First-principles data

Na2IBr (P4/mmm) | DFT (r2SCAN) | atomic volume: 30.3 Å3/atom
tetragonal FePt3 (P4/mmm) | EAM (force field) | atomic volume: 13.9 Å3/atom [observed: FePt3 (Pm-3m): volume 14.42 Å³/atom (diffraction)]
orthorhombic AlB2N2P (Imm2) | PET-OMAD-S (machine-learned potential) | atomic volume: 12.9 Å3/atom
vacancy-ordered double perovskite Rb2WCl6 (Fm-3m) | DFT (PBEsol) | atomic volume: 26.6 Å3/atom [observed: volume 27.42 Å³/atom (293 K, diffraction)]
osbornite (titanium mononitride) | DFT (PBEsol) | atomic volume: 9.3 Å3/atom [observed: volume 9.49 Å³/atom (diffraction)]
tetragonal Re3Ir (I4/mmm), +1% biaxial strain in the (001) plane | DFT (PBE) | atomic volume: 14.9 Å3/atom
monoclinic Zr2CN (C2/m) | MACE-MPA-0 (machine-learned potential) | atomic volume: 12.7 Å3/atom
Li2PbPSb (P4mm) | PET-MAD-S 1.6 (machine-learned potential) | atomic volume: 23.4 Å3/atom
orthorhombic NbHf2MoC4 (Cmm2) | DFT (PBEsol) | atomic volume: 11.7 Å3/atom
rhombohedral Cs4TiGeCl12 (R-3m), at 4 GPa | SevenNet-0 (machine-learned potential) | atomic volume: 26.2 Å3/atom
ZrTiO4 (P21/m) | DFT (PBEsol) | atomic volume: 11.3 Å3/atom
trigonal ordered Mg0.25Zn0.75O (P3m1), -2% uniaxial strain along [0001] | PET-MAD-S 1.6 (machine-learned potential) | atomic volume: 11.7 Å3/atom
rhombohedral CrFe3O6 (R3) | PET-OMat-S (machine-learned potential) | atomic volume: 10.5 Å3/atom
WSe3 (Pm-3m) | GFN1-xTB (tight binding) | atomic volume: 29.5 Å3/atom
PtBi2 (P31m), -3% biaxial strain in the (0001) plane | DFT (LDA) | atomic volume: 24.6 Å3/atom [observed: unstrained PtBi2 (Pa-3): volume 25.09 Å³/atom (diffraction)]
orthorhombic BaPbSn2O6 (Amm2), -0.5% biaxial strain in the (001) plane | DFT (r2SCAN) | atomic volume: 13.8 Å3/atom
tetragonal NbCu (P4/mmm) | PET-OMAD-S (machine-learned potential) | atomic volume: 14.5 Å3/atom
tetragonal ordered Sn0.25Si0.25Ge0.5 (P-4m2) | DFT (r2SCAN) | atomic volume: 24.8 Å3/atom
trigonal RuNbN2 (P3m1), at 3 GPa | DFT (PBE) | atomic volume: 12.4 Å3/atom
rhombohedral ordered In1.5Al0.5O3 (R3), +2.4% biaxial strain in the (0001) plane | MACE-MPA-0 (machine-learned potential) | atomic volume: 12.2 Å3/atom
cubic cesium tin triiodide | DFT (r2SCAN) | atomic volume: 47.9 Å3/atom [observed: CsSnI3 (Pnma): volume 43.59 Å³/atom (300 K, diffraction)]
NbV2C2Sn (Imm2), at 3 GPa | DFT (r2SCAN) | atomic volume: 15.3 Å3/atom
orthorhombic ordered W0.5Mo0.5 (Cmme), -1.6% biaxial strain in the (001) plane | DFT (LDA) | atomic volume: 15.1 Å3/atom
tetragonal Hf2GeSiO8 (I-4) | SevenNet-l3i5 (machine-learned potential) | atomic volume: 10.2 Å3/atom
Mg4Ag3Au (Im-3m), -2.25% biaxial strain in the (001) plane | MACE-MPA-0 (machine-learned potential) | atomic volume: 18.1 Å3/atom
Hf3Pd2Si3 (Cmcm) | DFT (PBE) | atomic volume: 16.6 Å3/atom
trigonal ordered Sc0.5Ga0.5N (P3m1) | DFT (PBE) | atomic volume: 13.2 Å3/atom
monoclinic PdNiGeSi (Pm) | DFT (PBEsol) | atomic volume: 13.9 Å3/atom
Ba2SbI (P4/mmm), +1.6% biaxial strain in the (001) plane | revPBE+D3(BJ) | atomic volume: 45.0 Å3/atom
tetragonal Li2NiCuO4 (I-4m2) | PET-OMat-S (machine-learned potential) | atomic volume: 8.7 Å3/atom
α-cobalt (P63/mmc), +2.4% biaxial strain in the (0001) plane | DFT (PBEsol) | atomic volume: 10.7 Å3/atom [observed: unstrained Co (P63/mmc): volume 11.08 Å³/atom (diffraction)]
Gd2O2Te (I4/mmm) | DFT (PBE) | atomic volume: 20.1 Å3/atom [observed: volume 19.67 Å³/atom (diffraction)]